At the PET-OMat-S (machine-learned potential) level, Fe3Ni2 (I4/mmm) shows a cell volume per atom of 11.3 A^3/atom.
At the r2SCAN+SOC level, Cu2SnS3 (Imm2) (3 GPa) shows a cell volume per atom of 19.3 A^3/atom. Experiment gives Cu2SnS3 (Cc) at ambient pressure a volume of 20.11 Å³/atom (diffraction).
At the DFT (r2SCAN) level, Cu2ZnSiS2Se2 (Fmm2) ((001) biaxial strain, ε = -2%) shows a cell volume per atom of 19.1 A^3/atom.
According to DFT (PBEsol), MgSc2In (Pmmm) has a cell volume per atom of 22.0 A^3/atom.
According to DFT (PBEsol), Ti2MoAl5 (Pmmm) has a cell volume per atom of 15.3 A^3/atom.
At the AM05 level, B2 AlRu shows a cell volume per atom of 13.2 A^3/atom. As measured, AlRu (Pm-3m) has a volume of 13.39 Å³/atom (diffraction).
At the DFT (PBEsol) level, L10 NiPt shows a cell volume per atom of 12.8 A^3/atom.
According to DFT (PBEsol), Ge2BiSbTe5 (Cm) has a cell volume per atom of 30.6 A^3/atom.
At the DFT (PBEsol) level, Sr2SeH2 (I4/mmm) shows a cell volume per atom of 19.5 A^3/atom.
According to PET-OMAD-S (machine-learned potential), AlB2-type NbB2 ((10-10) biaxial strain, ε = +0.8%) has a cell volume per atom of 9.2 A^3/atom.
At the r2SCAN-L level, MgCdZnO3 (P-3m1) (under uniaxial strain of -2% in the [0001] direction) shows a cell volume per atom of 10.7 A^3/atom.
At the r2SCAN+D3(BJ) level, BaSrSe2O6 (R-3) shows a cell volume per atom of 17.7 A^3/atom.
According to DFT (LDA), TaAl (P-6m2) has a cell volume per atom of 16.5 A^3/atom.
According to PBEsol+U, Na4ZnAsP (R3m) has a cell volume per atom of 25.5 A^3/atom.
According to MACE-MPA-0 (machine-learned potential), hexagonal Ni3Sn (under uniaxial strain of -2.4% in the [1-100] direction) has a cell volume per atom of 12.8 A^3/atom. When unstrained Ni3Sn (P63/mmc) is measured, the volume is 12.89 Å³/atom (diffraction).
At the hybrid DFT (HSE06) level, TaCu2In (Fm-3m) ((110) biaxial strain, ε = +1%) shows a cell volume per atom of 15.6 A^3/atom.
According to MS0, β-BeO (under uniaxial strain of -2% in the [110] direction) has a cell volume per atom of 7.0 A^3/atom. In the lab, unstrained BeO (P42/mnm) shows a volume of 6.97 Å³/atom (diffraction).
At the LAK level, Mg2NF (I41/amd) shows a cell volume per atom of 10.9 A^3/atom. In experiments on it, the volume is 11.00 Å³/atom (diffraction).
At the DFT (r2SCAN) level, SrNi3ZnAl (P2/m) shows a cell volume per atom of 15.7 A^3/atom.
According to HSE12s, Ga4As2BiP (I-4) ((110) biaxial strain, ε = +0.8%) has a cell volume per atom of 24.4 A^3/atom.
According to rVV10, NbSi2 (Cmcm) ((001) biaxial strain, ε = +1.2%) has a cell volume per atom of 15.8 A^3/atom. As measured, unstrained NbSi2 (P6222) has a volume of 14.60 Å³/atom (diffraction).
At the hybrid DFT (HSE06) level, Ga2Se2Te (I41md) (under uniaxial strain of -0.5% in the [001] direction) shows a cell volume per atom of 29.4 A^3/atom. Experimentally, unstrained Ga2Se2Te (I41md) has a volume of 28.26 Å³/atom (diffraction).
At the revTPSS level, Ba2SrV2O8 (R-3m) shows a cell volume per atom of 15.5 A^3/atom.
According to DFT (PBEsol), CaPdPtGe2 (I-4m2) has a cell volume per atom of 18.4 A^3/atom.
According to vdW-DF3-opt2, Al3N2As (P3m1) has a cell volume per atom of 14.0 A^3/atom.
According to rVV10, Ge4SSe7 (P3m1) has a cell volume per atom of 23.3 A^3/atom.
According to AM05, K2TlInCl8 (I-4) (3 GPa) has a cell volume per atom of 26.9 A^3/atom.
According to DFT (LDA), BaIr3B2 (P6/mmm) has a cell volume per atom of 13.8 A^3/atom.
At the MACE-MPA-0 (machine-learned potential) level, LaZnSn2Si (I4mm) shows a cell volume per atom of 24.4 A^3/atom.
According to SCAN+rVV10, HfPtSi (F-43m) (7.5 GPa) has a cell volume per atom of 17.4 A^3/atom. Measurements on HfPtSi (Pnma) at ambient pressure find a volume of 15.91 Å³/atom (diffraction).
At the OFR2 level, PtIr2Cu (P4/mmm) shows a cell volume per atom of 13.8 A^3/atom.
According to DFT (PBEsol), NbCu2Al3 (P4/mmm) has a cell volume per atom of 14.0 A^3/atom.